DFT results

crystal & symmetry & case & functional & remark & result & measured \\
\hline
Pt2Si & P63/mmc & at 3 GPa & DFT-PBE & - & electronic DOS in a window of about ±0.2 eV centered on the Fermi energy 0.416 states/eV per atom & - \\
lead zirconium titanium oxide (Pb2ZrTiO6) & Pmm2 & +1% (001) biaxial strain & HSE03 & - & calculated direct band gap 3.388 eV & - \\
CdMnPI & Cm & -1% biaxial strain in the (001) plane & DFT (LDA) & - & net magnetic moment μ 0.00 μB/atom & - \\
calcium palladium bromide (CaPdBr6) & R-3 & - & DFT-PBE & doubtful & average electron effective mass 2.52 m_e & - \\
Ba3Sn3SiGe2 & R32 & - & DFT-PBE & - & average volume per atom 32.4 Å³/atom & - \\
Fe3Ni4 intermetallic & C2/m & - & DFT-PBE & - & net magnetic moment μ 1.49 μB/atom & - \\
GaAlNAs & P3m1 & on the lattice of GaAlNP & DFT (LDA) & - & electronic DOS in a window of about ±0.2 eV centered on the Fermi energy 0.125 states/eV per atom & - \\
cadmium mercury zinc sulfide (CdHgZnS3) & P3m1 & - & DFT-PBEsol & - & softest optical mode frequency at q = 0 (negative if unstable) 27.16 cm^-1 & - \\
Ca2SiO4 & P63mc & - & DFT-PBEsol & - & calculated energy gap 3.24 eV & - \\
Cu2PbGeS4 & I-4 & - & DFT-PBEsol & doubtful & ε_∞ (isotropic average) 11.10; static refractive index n(0) averaged over directions 3.331 & - \\
CuZr intermetallic & Cm & +1% (010) biaxial strain & EAM (force field) & doubtful: it relaxed to a cell whose proportions differ from the given one's by over 8% & average volume per atom 18.4 Å³/atom & - \\
Hg4SSeTe2 & P3m1 & - & DFT-PBE & - & bulk elastic modulus 38 GPa & - \\
YScAlN3 & C2/m & - & DFT-PBEsol & doubtful: the gap is so narrow that the bands may be inverted & orientationally averaged effective hole mass (harmonic average) 0.395 m_e & - \\
LaYLu2O6 & Pm & +2% uniaxial strain along [100], other dimensions held & DFT-r2SCAN & - & orientationally averaged effective hole mass (harmonic average) 1.171 m_e; energy difference ΔE with respect to the unstrained lattice 2.602 meV/atom; uniaxial tensile stress (negative in compression) 3.471 GPa & - \\
aluminum titanium oxide (AlTiO3) & P3m1 & lattice parameters set to AlYO3 values & DFT (LDA) & - & electronic DOS in a window of about ±0.2 eV centered on the Fermi energy 0.739 states/eV per atom; degree of spin polarisation around E_F 92.47 %; highest spin moment of any atom 0.717 μB & - \\
PdCoSi4 & R-3m & at 16 GPa & DFT-PBEsol & - & cell parameter a 3.757 Å; c 38.11 Å; density 5.939 g/cm^3; mean distance to the closest neighbouring atom 2.265 Å; ⟨d_NN⟩ (Pd site, 8-fold coordination) 2.400 Å & - \\
lanthanum scandium aluminum oxide (La2ScAlO6) & P4/mmm & external pressure of 2.5 GPa & DFT-r2SCAN & - & cell parameter a 3.932 Å; c 7.730 Å; density 6.193 g/cm^3; mean distance to the closest neighbouring atom 2.067 Å; shortest La nearest-neighbour distance 2.711 Å; maximum distance from La to its first-shell neighbors 2.804 Å & - \\
zinc-blende GaN & F-43m & - & HSE06@PBE & - & calculated direct band gap 2.747 eV & band gap 3.28 eV (zinc blende, direct) \\
orthorhombic PdSi & - & +0.75% (001) biaxial strain & DFT-PBE & - & electronic DOS in a window of about ±0.2 eV centered on the Fermi energy 0.249 states/eV per atom; energy difference ΔE with respect to the unstrained lattice 1.112 meV/atom; mean in-plane normal stress in the tension-positive convention 1.541 GPa & - \\
ordered Hf0.75Zr0.25O2 & Amm2 & uniaxial strain ε = -1.6% along [010] & DFT-PBE & - & orientationally averaged effective hole mass (harmonic average) 1.166 m_e & - \\
Ge7SeTe6 & R3 & -3.6% (0001) biaxial strain & DFT-r2SCAN & - & cell parameter a 10.57 Å; c 11.80 Å; density 5.898 g/cm^3; mean distance to the closest neighbouring atom 2.695 Å; shortest Se nearest-neighbour distance 2.572 Å; maximum distance from Se to its first-shell neighbors 2.572 Å & - \\
AlBP2 & P3m1 & - & PBE+D3 & - & heat of formation -0.29 eV/atom & - \\
Pd2Co3 & I4/mmm & - & DFT-r2SCAN & - & calculated energy gap 0.00 eV & - \\
titanium niobium silicide (TiNbSi4) & Amm2 & -4.5% (001) biaxial strain & MACE-MPA-0 (machine-learned potential) & - & average volume per atom 13.9 Å³/atom & - \\
GeSi4 & C2/m & - & DFT-PBEsol & - & Hill shear modulus 59.60 GPa; Hill-averaged Young's modulus 146.1 GPa; Poisson's ratio (Voigt–Reuss–Hill average) 0.226; estimated Vickers hardness (empirical correlation) 8.999 GPa; longitudinal wave speed c_L in a polycrystal 7.497 km s⁻¹ & Si0.8Ge0.2 (alloy, Fd-3m): Young's modulus 141 GPa (polycrystal, n-type, spark plasma sintered, nanoindentation), Poisson's ratio 0.235 (polycrystal, n-type, ball milled and hot pressed), nanoindentation hardness 13.7 GPa (polycrystal, n-type, spark plasma sintered) \\
zirconium tin sulfide (ZrSnS4) & - & two-dimensional structure, lattice parameters set to ZrSnSe4 values & DFT (LDA) & - & CBM depth below vacuum 6.59 eV & - \\
collapsed tetragonal LaFe2As2 & - & - & DFT-PBEsol & - & heat of formation -0.74 eV/atom & - \\
TaMo3SeTe7 & P3m1 & - & DFT-PBEsol & doubtful & electronic DOS in a window of about ±0.4 eV centered on the Fermi energy 0.281 states/eV per atom & - \\
RuCoNiAl6 & Imm2 & - & PW91 & - & electronic DOS in a window of about ±0.2 eV centered on the Fermi energy 0.552 states/eV per atom & - \\
tantalum niobium nitride (TaNb5N6) & Cm & - & PET-MAD-S 1.6 (machine-learned potential) & - & softest optical mode frequency at q = 0 (negative if unstable) 148.4 cm^-1 & - \\
KNbO3 & Amm2 & started as Amm2 & DFT-PBEsol & - & density 4.669 g/cm^3; mean distance to the closest neighbouring atom 2.075 Å; cell parameter a 3.960 Å; b-axis lattice constant 5.677 Å; c 5.695 Å; shortest Nb–X distance (X any atom) 1.884 Å & density 4.59 g/cm³ (298 K), a = 3.973 Å (orthorhombic perovskite, ceramic, 300 K, powder XRD, on the paper's own axes) \\
Gd2NiAl3 intermetallic & P63/mmc & - & PBE+U & - & highest spin moment of any atom 7.040 μB & - \\